LDA gives LaZrMn4 [F-43m] (1 + 1 superlattice) a magnetization M of 0.7 μB/atom.
PBEsol predicts that TiCo2Cu [P4/mmm] has a magnetization M of 0.2 μB/atom.
r²SCAN+D3(BJ) gives NbVSe₄ [R3m] (2 + 2 superlattice) a magnetization M of 0.2 μB/atom.
MS0 gives Cr₆CoRh [P-4m2] (2 + 2 superlattice) (remark: doubtful: the cell isn't fully relaxed) a magnetization M of 0.7 μB/atom.
BEEF-vdW predicts that LaYMnRh₂ [Pmmn] (2 + 2 superlattice) has a magnetization M of 0.8 μB/atom.
LDA gives MnCoGe [P6₃/mmc] a magnetization M of 0.9 μB/atom. Experiment gives it a saturation moment per atom of 0.92 μB (Ni2In type).
PBEsol predicts that Pt₂Co₃Cu₃ [R-3m] (1 + 1 superlattice) has a magnetization M of 0.7 μB/atom.
PBEsol predicts that NbCo2Ga [Fm-3m] has a magnetization M of 0.5 μB/atom. Measurements on it find a saturation moment per atom of 0.3475 μB.